Simulation summary

WTaS2Se2 (P-6m2)
functional: PBE+D3(BJ)
atomic volume: 19.3 Å³ per atom

Ti2CN (R-3m), +1.5% biaxial strain in the (0001) plane
functional: DFT-LDA
unit-cell parameter a: 3.025 Å
length of lattice vector c: 14.51 Å
mass per unit volume: 5.276 g/cm^3
average nearest-neighbor distance: 2.123 Å
shortest bond length from N to its first coordination sphere: 2.126 Å
distance from N to its farthest first-shell neighbor: 2.126 Å

monoclinic Pb3CdSe4 (C2/m), -1.5% equibiaxial strain in (100)
functional: r²SCAN
average electron effective mass: 0.22 m_0

trigonal CaMg2As2 (P-3m1)
functional: GLLB-SC
calculated VBM–CBM gap: 2.64 eV

orthorhombic K4Pd3AuPb4 (C222)
functional: GGA-PBEsol
density of states N(E) averaged over approximately E_F ± 0.4 eV: 0.368 states/eV per atom

tetragonal DyCo2In7 (I4/mmm)
functional: GGA-PBE
unit-cell parameter a: 4.503 Å
length of lattice vector c: 21.65 Å

tetragonal In2GaP3 (I-4m2)
functional: GGA-PBE
unit-cell parameter a: 4.100 Å
length of lattice vector c: 17.49 Å
mass per unit volume: 4.432 g/cm^3
average nearest-neighbor distance: 2.493 Å

rhombohedral Rb2Mn3ZrF12 (R-3m)
functional: PBE+U
largest on-site spin moment: 4.670 μ_B

orthorhombic InAlPAs (Pmm2)
functional: r²SCAN
calculated lowest direct band-gap energy E_dir: 1.564 eV

hexagonal Ba5Bi3 (P6_3/mcm), uniaxial [1-100] strain of +1%
functional: WC
remark: doubtful
density of states N(E) averaged over approximately E_F ± 0.4 eV: 0.379 states/eV per atom

Ni4GeSi3 (R3), -1.5% biaxial strain in the (11-20) plane
functional: GGA-PBE
calculated VBM–CBM gap: 0.00 eV

trigonal SnGe2Si5 (P3m1), -1.6% equibiaxial strain in (0001)
functional: rev-vdW-DF2
atomic volume: 22.2 Å³ per atom

tetragonal ZrMoTe8 (P422)
functional: GGA-PBE
atomic volume: 30.3 Å³ per atom

TiSiO4 (C2), -1% biaxial strain in the (010) plane
functional: rigid-ion Morse (force field)
atomic volume: 13.7 Å³ per atom

tetragonal B2NAs (P-4m2), -0.5% equibiaxial strain in (110)
functional: MACE-MPA-0+D3(BJ) (machine-learned potential)
remark: doubtful: it relaxed to a cell whose proportions differ from the given one's by over 8%; without LO-TO splitting
ω_max(Γ): 789 cm⁻¹

trigonal InAl2P2Sb (P3m1), using the InAl2P2As cell parameters
functional: r2SCAN+D3(BJ)-ATM
calculated lowest direct band-gap energy E_dir: 1.328 eV

tetragonal GaBP2 (P-4m2)
functional: AM05
calculated VBM–CBM gap: 0.32 eV

orthorhombic chromium sulfide bromide (CrSBr) (Pmmn), under 4 GPa pressure
functional: GGA-PBEsol
magnetic moment: 1.00 μ_B/atom
measured: CrSBr (orthorhombic layered van der Waals, Pmmn) at ambient pressure: saturation moment per atom 0.9167 μB (single crystal, in a saturating field, magnetization)

WNbO4 (Cmmm)
functional: GGA-PBE
density of states N(E) averaged over approximately E_F ± 0.2 eV: 0.502 states/eV per atom

tetragonal BSbO4 (I-4)
functional: GGA-PBEsol
compression modulus: 35 GPa

VPtS2Se2, ultrathin sheet
functional: GGA-PBE
magnetic moment: 0.19 μ_B/atom

inverse spinel magnesium gallate (Imma), uniaxial [001] strain of +0.75%
functional: GGA-PBEsol
remark: doubtful: the differences between the cells may be largely numerical noise or rounding
average electron effective mass: 0.26 m_0

trigonal Pt4S2Se3Te3 (P3m1)
functional: r2SCAN+D3(BJ)
atomic volume: 21.7 Å³ per atom

Co3Ni3PdZn (P4mm)
functional: GGA-PBEsol
atomic volume: 11.3 Å³ per atom